Computed values

Sr2AuAs (space group Amm2)
functional: DFT-HSE06
computed E_g: 0.12 eV

Cu-Ni-Sn compound Cu2NiSn (space group P4/mmm, no. 123)
functional: DFT-r2SCAN
atomic volume: 13.4 Å³ per atom
experiment: Cu2NiSn (Fm-3m): volume 13.26 Å³/atom (diffraction)

ScTi5Ga6 (space group C2/m)
functional: DFT-r2SCAN
net magnetization: 0.18 Bohr magnetons per atom

calcium tantalum oxide (Ca4Ta2O9) (space group P21/c, no. 14)
functional: DFT-HSE06
computed E_g: 5.61 eV

Y-Ni-Ga-Sn compound Y3NiGa3Sn2 (space group P-62m, no. 189)
functional: DFT-r2SCAN
absorption cross section per unit volume of a small sphere in water from 400 to 700 nm: 11 μm²/μm³
absorption cross section per unit volume of a small sphere in water from 700 to 1350 nm: 4.7 μm²/μm³

thallium iron bromide (TlFeBr4) (space group I41/amd, no. 141)
functional: r²SCAN+U+rVV10
electron effective mass in the ab plane: 4.4 m0
electron mass parallel to the c-axis: 26 m0

Rb3La2PuSe6 (space group C2/m)
functional: r²SCAN+rVV10
V_zz at the La nucleus: 4.80 ×10²¹ V/m²
η of the EFG at La: 0.00
abs(C_Q) for La: 23.9 MHz
maximum lanthanum nuclear quadrupole resonance (NQR) frequency: 5.12 MHz

Ce3Mn2P2N3 (space group I4/mmm, no. 139)
functional: DFT-r2SCAN
formation energy per atom: -1.33 eV/atom